| formula | space group | system | experiment | functional | remark | result |
|---|---|---|---|---|---|---|
| Ba2VSi2O8 | P4bm | - | - | r2SCAN+U | - | crystal density 4.47 g/cm3; decomposition energy (negative if stable) -11 meV atom⁻¹ |
| orthorhombic Ti3W2MoB4 | Amm2, #38 | double counting: fixed, bands: pbesol, kelvin: 600 | - | PBEsol+DMFT at 600 K with a fixed double counting, paramagnetic | - | gap in the paramagnetic DMFT spectral function 0.0 eV; correlation-induced mass enhancement calculated with DMFT 1.06; DMFT Sommerfeld coefficient Cel/T per formula unit 6.7 mJ/(mol K²); long-lived local magnetic moment (DMFT) 0.06 μB; DMFT local moment μ_loc (instantaneous) 1.717 μB |
| Heusler Cu2ZrIn | - | temperature: 1550, phases: melt | - | r2SCAN meta-GGA | - | mass density ρ of the liquid phase at 1550 K from first-principles MD 7.30 g/cm3; mean atomic diffusivity D in the liquid phase (AIMD, 1550 K) 1.5 10⁻⁵ cm²/s; electronic density of states at the Fermi level of the liquid at 1550 K from ab initio molecular dynamics 0.63 per eV and atom |
| cubic Na6MgCl8(110) surface | Fm-3m, #225 | - | - | r2SCAN meta-GGA | - | surface energy per unit area 0.3 J m⁻² |
| cubic CoSn | P213, #198 | - | - | DFT (PBEsol) | - | bulk elastic modulus 151 GPa |
| Mg2Si2SbP3 | C2 | - | - | r2SCAN meta-GGA | - | mean atomic volume 23 Å³ per atom |
| Gd3CuO6 | P-1 | - | - | PBEsol+DMFT at 600 K | - | magnetic-ion contribution to the states at the poorer edge of the DMFT gap (0 if there is no gap or a wide band sets it) 0.00 % |
| gamma-Ti3O5 | - | - | Ti3O5 (C2/m): band gap = 0.3 eV (single crystal, 295 K, onset of optical conductivity from polarized reflectivity) | G0W0 from HSE06 | - | smallest direct QP gap between same-spin bands from one-shot GW on HSE06 0.77 eV; exchange splitting of the conduction band minimum from G0W0 on top of HSE06 0.07 eV; Eg (G0W0/HSE06) 0.77 eV; exchange splitting of the valence band maximum from G0W0 on top of HSE06 4.17 eV |
| monoclinic Cs3FeO3 | P21/c, #14 | - | - | r2SCAN meta-GGA | - | maximum on-site magnetic moment 3.53 μB; μ_0M_s 0.00 T; magnetic energy difference ΔE = E_other − EFM (lowest-energy other order) -77 meV per magnetic atom |
| beta-PbO | Pbcm | - | density = 9.6 g/cm³ (β, orthorhombic (massicot)), cohesive energy = 3.4134 eV per atom (yellow, 0 K) | r2SCAN+rVV10 | - | crystal density 9.64 g/cm3; decomposition energy (negative if stable) -193 meV atom⁻¹; crystal binding energy relative to isolated atoms 4.24 eV/atom |
| rhombohedral Co10Ge3O16 | R-3m, #166 | - | - | r2SCAN+U | - | G-modulus 79 GPa; modulus of elasticity 206 GPa |
| Ti3ZnN | Cmcm | compare: mixture | - | PBEsol against the same mixture relaxed again | - | PBEsol decomposition energy ΔE_decomp (compound minus competing-phase mixture) -32 meV atom⁻¹ |
| tetragonal LaHfRh | P4/nmm, #129 | - | - | r2SCAN meta-GGA | - | mean atomic volume 24 Å³ per atom |
| tetragonal GaTiTaO6 | P42nm, #102 | - | - | r2SCAN meta-GGA | - | heat of formation -2.9 eV/atom |
| BaAl2Sb2O7 | R32 | - | - | HSE06 hybrid DFT | - | calculated minimum vertical gap between the valence and conduction bands 4.74 eV |
| trigonal Ta3Fe8Ga | P3m1, #156 | double counting: fixed, bands: pbesol, kelvin: 300 | - | PBEsol+DMFT at 300 K with a fixed double counting | - | magnetic-ion contribution to the states at the poorer edge of the DMFT gap (0 if there is no gap or a wide band sets it) 0.00 % |
| monoclinic LiTlCl4 | C2/m, #12 | - | - | r2SCAN+rVV10 | - | net magnetization 0.0 μB/atom |
| TlAsO2 | Cc | - | - | HSE06 hybrid DFT | - | calculated minimum vertical gap between the valence and conduction bands 3.75 eV |
| Sb2O3 | Pccn | - | optical gap = 3.3 eV (orthorhombic) | HSE06 hybrid DFT | - | calculated minimum vertical gap between the valence and conduction bands 3.19 eV |
| cubic Mn2Sc2O7 | Fd-3m, #227 | - | - | r2SCAN+U | - | heat of formation -2.8 eV/atom |
| orthorhombic ordered In2Se0.5S2.5 | Pmmn, #59 | - | - | r2SCANh | - | net magnetization 0.0 μB/atom |
| monoclinic Tb5AsS5 | C2/m, #12 | - | - | r2SCAN meta-GGA | - | G-modulus 49.4 GPa; modulus of elasticity 123 GPa |
| tetragonal Hf4NiSi | P4/mcc, #124 | - | - | r2SCAN meta-GGA | - | heat of formation -0.5 eV/atom |
| HgCd4Te5 | I-4 | - | - | r2SCAN+rVV10 | - | net magnetization 0.0 μB/atom |
| tetragonal LiCaH | P4/nmm, #129 | - | - | the RPA on a reaction (on r2SCAN's orbitals, with some energies from r2SCAN) | from its rivals | RPA mean reaction energy for full H2 release 1.79 eV per molecule |
| rhombohedral NdTh(10-11) surface | R-3m, #166 | - | - | r2SCAN meta-GGA | - | surface energy per unit area 1.1 J m⁻² |
| orthorhombic BaSF | Cmce, #64 | - | - | derived from diffusion Monte Carlo on cohesion (with LDA's fixed nodes) and from the RPA on formation and cohesion (on r2SCAN's orbitals) | - | RPA underestimation of the cohesive energy 0.15 eV/atom |
| Zr2ZnAs | P21/m | - | - | r2SCAN meta-GGA | - | heat of formation -0.9 eV/atom |
| hexagonal CaLaPt8B2 | P6/mmm, #191 | - | - | r2SCAN meta-GGA | - | G-modulus 70 GPa; modulus of elasticity 186 GPa |
| Bi2Ta3S6 | P63/mcm | - | - | the RPA on the bulk modulus (on r2SCAN's orbitals) | - | B_RPA 79.4 GPa |
| orthorhombic BaAu2Cd5 | Immm, #71 | - | - | r2SCAN meta-GGA | - | heat of formation -0.4 eV/atom |
| PdSe | P63/mmc | - | - | r2SCAN meta-GGA | - | net magnetization 0.0 μB/atom |